First-principles data

Hf2ZrS6 (R-3), sheet, 1 layer; HSE06@PBE; theoretical band gap 2.13 eV
NaSi2N3 (Cmc21), (110)-oriented surface, 4.8 Å film; HSE06@PBE; theoretical band gap 3.92 eV
Mo2SeTe3 (P21/m), ultrathin sheet, 1 layer; r2SCAN+rVV10; theoretical band gap 1.26 eV
Sc2AlN3 (P-3m1); MS2; theoretical band gap 0.73 eV
Ag2CuAl (Cm), (010) surface, 8.9 Å film; DFT (LDA); theoretical band gap 0.00 eV
Cd4Se2STe (Amm2); HSE06@PBE; theoretical band gap 0.86 eV
Al5PAs3Sb (R3m), (11-20)-oriented surface, 4.1 Å film; DFT (LDA); theoretical band gap 1.89 eV
CrPtTe2 (P-3m1); WC; theoretical band gap 0.00 eV
NaH4PO5 (P21/m); DFT-HSE06; theoretical band gap 7.33 eV
L12-ordered PtFe3, (111)-oriented surface, 8.6 Å film; DFT-PBEsol; theoretical band gap 0.00 eV
SnSi2Ge3 (I-4m2); HSE06@PBE; theoretical band gap 0.76 eV
ZrPCl (P3m1), ultrathin sheet, 1 layer; DFT (LDA); theoretical band gap 2.01 eV
CeOS (P3m1); HSEsol; theoretical band gap 0.88 eV
Hf3ZrCN (Amm2), (010)-oriented surface, 11.3 Å film; DFT-PBE; theoretical band gap 0.00 eV
rock-salt MgS (Fm-3m), (001) surface, 10.4 Å film; HSE06@PBE; theoretical band gap 4.01 eV
karrooite (MgTi2O5) (Cmcm), (001)-oriented surface, 10.1 Å film; vdW-DF2; theoretical band gap 2.11 eV; vs measured: bulk MgTi2O5 (Cmcm): band gap 3.6 eV (298 K)
AsP, (11-20) film, about 9 Å thick; DFT-HSE06; theoretical band gap 0.57 eV
GeSc2SeTe3 (Imm2); DFT-HSE06; theoretical band gap 0.78 eV
Pb5S3Se2 (R-3m), (11-20)-oriented surface, 6.3 Å film; DFT (LDA); theoretical band gap 0.00 eV
ferroelectric LiNbO3, (11-20)-oriented surface, 10.3 Å film; WC; theoretical band gap 3.04 eV; vs measured: bulk LiNbO3 (R3c): band gap 4.0 eV (approximate value)
ScInO3 (R-3), (0001) surface, 19.1 Å film; HSEsol; theoretical band gap 4.46 eV
Al2NP (P3m1), (11-20) surface, 7.0 Å film; DFT-HSE06; theoretical band gap 2.40 eV
hexagonal NiSe (P63/mmc); BLYP; theoretical band gap 0.00 eV
NbGe2 (I4/mmm), (001)-oriented surface, 17.0 Å film; DFT-PBE; theoretical band gap 0.00 eV; vs measured: bulk NbGe2 (P6222): band gap 0 eV (a metal, no gap)
Mg6GaAl3O12 (Cm); HSE06@PBE; theoretical band gap 4.89 eV
In2GaAs3 (I-4m2), (100)-oriented surface, 6.3 Å film; DFT-PBEsol; theoretical band gap 0.21 eV
ZrO2 (P42/nmc), (100) surface, 5.3 Å film; DFT-PBEsol; theoretical band gap 2.55 eV; vs measured: bulk ZrO2 (tetragonal, P42/nmc): band gap 5.8 eV
Lu2O3 (R-3c); HSE06@PBE; theoretical band gap 6.25 eV; vs measured: Lu2O3 (cubic, Ia-3): band gap 5.8 eV
Hf2Ti3N5 (Immm), (001)-oriented surface, 22.9 Å film; DFT-PBE; theoretical band gap 0.00 eV
Cs2LiCl3 (Cmcm), (110)-oriented surface, 8.4 Å film; PBE+D3; theoretical band gap 4.31 eV
TaNb3P2N2 (Pm); DFT-PBEsol; theoretical band gap 0.00 eV
monoclinic AlNbO4; HSE06@PBE; theoretical band gap 5.56 eV